According to GW (G₀W₀@r2SCAN), BaCa3(CO3)4 in R32 has a theoretical band gap of 8.16 eV.

According to HSE06, BaCu2(PO4)2 in P-1 has a theoretical band gap of 3.97 eV.

According to HSE06, NaVMoO6 in Cm has a theoretical band gap of 4.25 eV.

According to HSE06, Sr2SnI6 in C2/m has a theoretical band gap of 3.01 eV.

According to r²SCAN, La2NiRh4Sb3 in P-4m2 has a theoretical band gap of 0.00 eV.

At the r²SCAN level, Ag2CrSe2F in Pmmn shows a theoretical band gap of 0.00 eV.

At the HSE06 level, RbTl3Np2Se6 in C2/m shows a theoretical band gap of 1.03 eV.

At the r²SCAN level, Mg6Sn3Bi in Cmc21 shows a theoretical band gap of 0.00 eV.

At the r2SCAN+rVV10 level, C16H8F2N2O2 in P21/c shows a theoretical band gap of 0.92 eV. Experimentally, C16H8F2N2O2 (P21/c) has an optical gap of 1.66 eV (film, 20 nm, UV-vis absorption).

According to r2SCAN+rVV10, Ca3N in P63/mcm has a theoretical band gap of 0.00 eV.

At the HSE06 level, Rb2CoPdCl6 in R-3m shows a theoretical band gap of 1.67 eV.

At the HSE06 level, Ca6InO8 in Fm-3m shows a theoretical band gap of 0.00 eV.

According to HSE06, K3Mg2MnF9 in P-3m1 has a theoretical band gap of 5.83 eV.

According to HSE06, HoSI in Pmmn (remark: 4f levels left out) has a theoretical band gap of 3.47 eV.

At the r2SCAN+rVV10 level, Cs2NaZrBr6 in Fm-3m shows a theoretical band gap of 0.47 eV.

At the r²SCAN level, Sc5Se2 in C2/c shows a theoretical band gap of 0.00 eV.

According to HSE06, Li2CdMnF6 in R3 has a theoretical band gap of 4.16 eV.

According to HSE06, CsHIF in Cm has a theoretical band gap of 5.28 eV.

According to HSE06, Rb2NaInF6 in Fm-3m has a theoretical band gap of 7.78 eV.

According to HSE06, RbNa2LiCl4 in Cmcm has a theoretical band gap of 6.56 eV.

At the HSE06 level, K2LiMnAs2 in Ibam shows a theoretical band gap of 0.00 eV.

At the HSE06 level, C3H4Cl2CuN2S in P21/c shows a theoretical band gap of 3.35 eV.

At the r²SCAN level, TaRhZn2 in P4mm shows a theoretical band gap of 0.00 eV.

According to r²SCAN, Ti5Mn2Ga in I4/mmm has a theoretical band gap of 0.00 eV.